NH4WCl6 (C2/c): theory against experiment

Volume. Calculations give 17.42 Å³/atom with r²SCAN+U+rVV10. In the lab it is 17.64 Å³/atom (diffraction).